rhombohedral Li2Zn4PtNi (space group R-3m) by PET-OMat-S (machine-learned potential) -> V/N 13.5 Å³/atom
trigonal CSi3 (space group P3m1) by Tersoff (force field) -> V/N 14.5 Å³/atom
monoclinic Nb2WVO8 (space group C2/m), (100) in-plane biaxial strain of -0.8% by MACE-MPA-0 (machine-learned potential) (remark: not the ground state; doubtful: it relaxed to a cell whose proportions differ from the given one's by over 8%) -> V/N 12.0 Å³/atom
face-centered cubic Pt by DFT (PBEsol) -> V/N 15.0 Å³/atom [expt.: volume 15.09 Å³/atom (diffraction)]
Ti8N5 (space group P-4m2), -1.5% biaxial strain in the (100) plane by PET-MAD-S 1.6 (machine-learned potential) -> V/N 11.3 Å³/atom
cubic SrSi2 (space group P4132), (111) in-plane biaxial strain of -4.5% by PET-OMat-S (machine-learned potential) -> V/N 22.3 Å³/atom [expt.: unstrained SrSi2 (P4332): volume 23.26 Å³/atom (diffraction)]
InAgO (space group F-43m) by DFT (PBE) -> V/N 17.3 Å³/atom
TiMn2 (space group P63/mmc), -1.5% biaxial strain in the (0001) plane by DFT-LDA -> V/N 11.6 Å³/atom [expt.: unstrained TiMn2 (P63/mmc): volume 13.38 Å³/atom (diffraction)]
Sn3Se4Te2 (space group P-3m1) by PBE+D3(BJ) -> V/N 27.0 Å³/atom
anti-CdCl2-type Cs2O, pressure: 1 GPa by PBE+D3 -> V/N 32.4 Å³/atom [expt.: Cs2O (R-3m) at ambient pressure: volume 33.10 Å³/atom (diffraction)]
trigonal Ga2TeSe (space group P-3m1) by PBE+D3(BJ) -> V/N 27.2 Å³/atom
rhombohedral AlInO3 (space group R-3c), (0001) in-plane biaxial strain of +2% by DFT (PBE) -> V/N 10.6 Å³/atom